{"compound": "In3Al3P2As4", "space_group": "C222", "system": "neutral As-on-Al antisite (next to 4 As), 24-atom cell, from the pure elements", "method": "GGA-PBEsol", "E_f [eV]": 2.32}
{"compound": "InP(001) surface", "space_group": "P42/mnm, no. 136", "system": "10.4 Å thick layer", "method": "r2SCAN+D3(BJ)", "E_vac − E_CBM [eV]": 4.23, "experiment": "InP (zincblende, F-43m): electron affinity = 4.38 eV"}
{"compound": "NiTaSi(100) surface", "space_group": "Pnma, no. 62", "system": "12.3 Å thick layer", "method": "MVS", "electronic density of states near the Fermi level (within about 0.2 eV) [states/eV per atom]": 0.777}
{"compound": "ordered Sn0.5Ge0.5SSe", "space_group": "Cm, no. 8", "system": "nanosheet, 1L", "method": "HSE06+D3", "remark": "doubtful", "effective mass of electrons [mₑ]": 0.35}
{"compound": "Ga3AgBa2", "space_group": "Fmmm, no. 69", "method": "GGA-PBEsol", "electronic density of states near the Fermi level (within about 0.4 eV) [states/eV per atom]": 0.734}
{"compound": "TaTi2B6", "space_group": "P6/mmm, no. 191", "method": "BEEF-vdW", "electronic density of states near the Fermi level (within about 0.4 eV) [states/eV per atom]": 0.228}
{"compound": "ZnTi10Sb5", "space_group": "C2, no. 5", "system": "neutral titanium-on-antimony antisite defect (next to 10 Ti), 32-atom host supercell", "method": "LDA", "remark": "doubtful: the average over energy may be far from the value at the Fermi level itself, and can even change the other way", "electronic density of states near the Fermi level (within about 0.4 eV) [states/eV per atom]": 1.023}
{"compound": "CuSc2Si3", "space_group": "Fmmm, no. 69", "system": "zinc dopant on a copper site, site fraction 1/6", "method": "r2SCAN+SOC", "electronic density of states near the Fermi level (within about 0.4 eV) [states/eV per atom]": 0.309}